First-principles data

scandium indium nitride Sc₂InN₃ [P-3m1], (10-10)-plane biaxial strain: +1%
functional: r2SCAN
volume: 12.0 Å³ per atom

2H-WTe2 [P63/mmc]
functional: r2SCAN+rVV10
volume: 25.8 Å³ per atom

In2AsP [P3m1], +1% biaxial strain in the (0001) plane
functional: GFN1-xTB (tight binding)
volume: 27.6 Å³ per atom

Pd6Ge2Si [P-6], +1% biaxial strain in the (0001) plane
functional: PBEsol
volume: 14.5 Å³ per atom

intermetallic YLi₃ [Fm-3m]
functional: r2SCAN
volume: 23.6 Å³ per atom

hcp Ru [P6₃/mmc], (10-10)-plane biaxial strain: +1.5%
functional: PET-OMAD-S (machine-learned potential)
volume: 13.6 Å³ per atom
observed: unstrained Ru (P63/mmc): volume 13.57 Å³/atom (diffraction)

strontium ruthenium iron oxide Sr₂RuFeO₆ [P4/mmm], +0.75% uniaxial deformation along [110]
functional: PBEsol
volume: 11.6 Å³ per atom

rubidium lithium lead selenide RbLi₂PbSe₄ [I4mm]
functional: LDA
volume: 22.9 Å³ per atom

Al2AsN [P4/mmm]
functional: r2SCAN
volume: 13.5 Å³ per atom

SrMnSbF [P4/nmm], +1.5% uniaxial strain along [001]
functional: PBEsol
volume: 20.9 Å³ per atom

BaCaAl8 [Cmmm]
functional: PBE
volume: 22.5 Å³ per atom

Cs2PdCl6 [Fm-3m]
functional: LDA
volume: 26.4 Å³ per atom

Cd₃ZnSeTe₃ [R3m]
functional: PBEsol
volume: 31.1 Å³ per atom

Cd₂AsI [P-6m2], external pressure of 0.5 GPa
functional: PBEsol
volume: 25.9 Å³ per atom

vanadium tungsten silicide VWSi₄ [Cmmm], +0.5% uniaxial deformation along [100]
functional: r2SCAN
volume: 13.1 Å³ per atom

Al₅BN₃P₃ [Cm], external pressure of 3 GPa
functional: LDA
volume: 13.2 Å³ per atom

Hg₂Cd₂SeSTe₂ [Pmm2], (001)-plane biaxial strain: -1%
functional: LDA
volume: 29.4 Å³ per atom

t-Se
functional: LDA
remark: doubtful: it relaxed to a cell whose proportions differ from the given one's by over 8%
volume: 23.0 Å³ per atom
observed: volume 27.10 Å³/atom (diffraction)

ordered HgS₀.₅Te₀.₅ [P-4m2], (001)-plane biaxial strain: -1%
functional: Stillinger-Weber (force field)
volume: 28.9 Å³ per atom

intermetallic Zr₂Co₂In [P4/mbm]
functional: PBE
volume: 17.1 Å³ per atom

strontium gadolinium rhodium oxide Sr₃GdRhO₆ [R-3c]
functional: PBE+U
volume: 14.8 Å³ per atom

copper selenide CuSe₂ [Pnnm]
functional: PBE
volume: 20.0 Å³ per atom
observed: volume 19.43 Å³/atom (diffraction)

hcp Y [P63/mmc]
functional: MEAM (force field)
volume: 33.2 Å³ per atom
observed: volume 33.18 Å³/atom (diffraction)

WGeSi₂O₈ [C2/m], -0.5% uniaxial deformation along [010]
functional: PBEsol
volume: 9.2 Å³ per atom

Hf5Ge3 [P63/mcm], -1.5% biaxial strain in the (10-10) plane
functional: PBE
volume: 18.9 Å³ per atom

Sr2ZrNbO6 [I4/m], +1.2% biaxial strain in the (100) plane
functional: PBE
volume: 14.0 Å³ per atom

3R-LiTiS₂
functional: optB88-vdW
volume: 16.1 Å³ per atom
observed: LiTiS2 (P-3m1): volume 16.03 Å³/atom (diffraction)

hafnium titanium copper germanide HfTiCu₂Ge₂ [I4mm]
functional: SevenNet-0 (machine-learned potential)
volume: 15.7 Å³ per atom

ordered Ge₀.₇₅Si₀.₂₅ [P-4m2], (100)-plane biaxial strain: -1%
functional: rVV10
volume: 22.9 Å³ per atom

Cs₂Pb₂Cl₃I₃ [P-4m2], external pressure of 3 GPa
functional: PBE+D3(BJ)
volume: 39.3 Å³ per atom

Mg2STe [P4/mmm]
functional: PET-OMAD-S (machine-learned potential)
volume: 21.8 Å³ per atom

ordered W₀.₇₅Mo₀.₂₅S₂ [P-6m2], external pressure of 1.5 GPa
functional: SevenNet-0+D3(BJ) (machine-learned potential)
volume: 16.9 Å³ per atom